Computed values

With PET-OMat-S (machine-learned potential), we obtain for lithium zinc nitride (space group #129) a ΔE relative to the F-43m configuration of 92.47 meV/atom.

With PBE, we obtain for La2PN (space group #123) (constrained to the Y2PN lattice) a C13 of 80.13 GPa, a C33 of 363.9 GPa, a C44 of 30.51 GPa, a Voigt-Reuss-Hill Poisson ratio ν_VRH of 0.347, a longitudinal wave speed cL in a polycrystal of 5.957 km s⁻¹ and a vt (polycrystal) of 2.885 km s⁻¹.

With MACE-MPA-0 (machine-learned potential), we obtain for MgCdZnO3 (space group #156) an enthalpy of formation of -1.8 eV per atom.

With PBEsol, we obtain for Cr2WVN4 (space group #156) an enthalpy of formation of -0.8 eV per atom.

With PBEsol, we obtain for Sn2ZrNbO6 (space group #160) an enthalpy of formation of -2.2 eV per atom.

Measurements on Te (P3221) find a volume of 34.00 Å³/atom (diffraction). With PBEsol+D3(BJ), we obtain for trigonal tellurium a volume per atom of 31 Å³ per atom.

Calculations on CaWO3 (space group #221) with r²SCAN yield an electronic density of states near the Fermi level (within about 0.2 eV) of 0.321 states/eV per atom.

Calculations on Sn2BiNbO6 (space group #123) with PBE yield an electronic density of states near the Fermi level (within about 0.2 eV) of 0.225 states/eV per atom.

Calculations on HfZrN2 (space group #123) ([100] axis strained uniaxially by -2%) with r²SCAN yield a c-axis length of 4.562 angstrom, a ρ of 10.59 g/cm³, a mean nearest-neighbor separation of 2.262 angstrom, a minimum first-shell distance around Hf of 2.262 angstrom, a longest Hf–X distance (X = first-shell neighbor) of 2.281 angstrom and a mean transverse strain ε_trans of 0.567 %.

With PBEsol, we obtain for Cd5S2SeTe2 (space group #160) (biaxial ε∥ = +2%, (0001) plane) a lattice strain perpendicular to the (0001) planes of -1.674 %.

Experiment gives GaP (F-43m) a highest zone-centre phonon of 365 cm⁻¹ (zincblende, quoted experimental phonon frequency). Calculations on cubic gallium phosphide with r²SCAN (remark: without LO-TO splitting) yield a maximum zone-center phonon frequency (no LO-TO splitting) of 362 cm-1.

Experimentally, CdS (zincblende, F-43m) has a band gap of 2.4 eV (300 K, direct). With HSE06@PBE, we obtain for cadmium sulfide (space group #186) a calculated direct gap Eg,dir of 2.046 eV.

Experiment gives unstrained MoN (P63mc) a volume of 10.01 Å³/atom (diffraction). With PBE, we obtain for molybdenum mononitride (space group #194) ([0001] axis strained uniaxially by -4.5%) a volume per atom of 10 Å³ per atom.

With PW91, we obtain for InGaAl2N4 (space group #6) (shear strain of +4.5% between the [001] and [010] directions) a calculated direct gap Eg,dir of 1.665 eV.

Calculations on a sheet of SnSSe (+0.8% biaxial strain in its plane) with PBEsol (remark: doubtful) yield an electron affinity (EA) of 5.4 eV.

With PBE, we obtain for Ti3MoCo2 (space group Fmm2) (+3% uniaxial strain along [100]) a volume per atom of 15 Å³ per atom.

Calculations on NbCu (space group #194) with PBEsol yield a volume per atom of 16 Å³ per atom.

With PBE, we obtain for antiperovskite La3AlC a Voigt-Reuss-Hill Poisson ratio ν_VRH of 0.239, a longitudinal wave speed cL in a polycrystal of 4.443 km s⁻¹, a vt (polycrystal) of 2.603 km s⁻¹ and a ΘD (elastic) of 280.8 K.

Calculations on ZrTiNb2N4 (space group R3m) (-2% biaxial strain in the (0001) plane) with r²SCAN yield an a-axis lattice constant of 3.063 angstrom, a c-axis length of 31.15 angstrom, a ρ of 7.499 g/cm³, a mean nearest-neighbor separation of 2.174 angstrom, a minimum first-shell distance around Zr of 2.238 angstrom and a longest Zr–X distance (X = first-shell neighbor) of 2.254 angstrom.

Calculations on Mg3Cd5Te8 (space group #38) (ordering with Amm2 symmetry, 38% of pairs unlike) with PET-MAD-S 1.6+D3(BJ) (machine-learned potential) yield an enthalpy of formation of -0.7 eV per atom.

With PBEsol, we obtain for PtNi3Ge4 (space group #6) an average distance from the Ge site to its first coordination shell of 2.537 angstrom.

With PBE, we obtain for HfZrTi2O8 (space group #21) (+3% uniaxial deformation along [010], cell otherwise fixed) a calculated direct gap Eg,dir of 2.244 eV.

Calculations on 1T-hafnium diselenide (space group #164) (biaxial ε∥ = +3%, (0001) plane) with LDA (remark: doubtful: the gap is so narrow that the bands may be inverted) yield a mh* (harmonic average over directions) of 0.398 m₀.

With SCAN, we obtain for MnFePtCo5 (space group Pmmm) a magnetic moment of 2.0 μ_B/atom.